Simulation summary

crystal	space group	case	method	remark	result	measured
Zr3CN2	P-1, No. 2	phosphorus at the carbon position, substituted fraction x = 1/4	PBEsol	doubtful: it includes the strain energy of another functional's geometry	substitution energy 1.18 eV	-
Au5CuSn6	R-3, No. 148	-	LDA (VWN)	-	density of states within about 0.4 eV of the Fermi level 0.352 states/eV per atom	-
Ge4STeSe2	-	nanosheet	revTPSS	doubtful	electron affinity 3.27 eV	-
HfTi2N2O	I4mm, No. 107	-	PBE	-	density of states within about 0.2 eV of the Fermi level 0.464 states/eV per atom	-
ordered Hf0.5Zr0.5Cl4	P2, No. 3	-	PBE+D3(BJ)	doubtful	mean electron mass 6.63 m_e	-
ZnAl2O4 spinel	-	neutral lithium interstitial, relative to the pure elements, supercell of 28 atoms	PBEsol+D3(BJ)	doubtful: it includes the strain energy of another functional's geometry	defect formation energy 2.58 eV	-
ordered Ge0.5Sn0.5O2	Cmmm, No. 65	(010) slab, thickness t = 6.6 Å	HSE06@PBE	-	calculated band gap 2.85 eV	-
Mo2Se2STe	-	nanosheet	PBE0@PBE	doubtful	electron affinity 2.85 eV	-
YSc3AlN5	Cm, No. 8	oxygen at the nitrogen position (next to 4 Sc and 2 Y), substituted fraction x = 1/15	r2SCAN	-	substitution energy -3.01 eV	-
CsBiO3	Pm-3m	-	PBE+D3(BJ)	-	density of states within about 0.4 eV of the Fermi level 0.572 states/eV per atom	-
Pb3ZrTi2O9	Pm, No. 6	antimony at the lead position (4-fold site), substituted fraction x = 1/6	PBE	-	largest spin moment on one atom 0.367 μB	-
TiSiO4	P2	Sb substituting for Ti (site 2 of 2), 1 in 6	vdW-DF2	-	net spin moment of the cell 1 μB; largest spin moment on one atom 0.333 μB	-
Pd2Pt4Ge3	Amm2	-	LDA	-	energy of formation -0.44 eV/atom	-
MgZrRuIn	P4mm, No. 99	(110) slab, thickness t = 11.6 Å	PET-OMat-S (machine-learned potential)	-	surface energy 1.28 J/m2	-
3R-InSe	-	nanosheet, layer number N = 1	rev-vdW-DF2	-	electron affinity 4.63 eV	InSe (layered, R3m): electron affinity = 4.45 eV (few layers)
ZrO2	Pnma, No. 62	(010) slab, thickness t = 3.4 Å	AM05	doubtful: it includes the strain energy of another functional's geometry	surface energy 0.95 J/m2	ZrO2 (monoclinic, P21/c): mean surface energy = 2.9 J/m² (surface enthalpy, hydrated surface, averaged over facets, calorimetry on nanoparticles)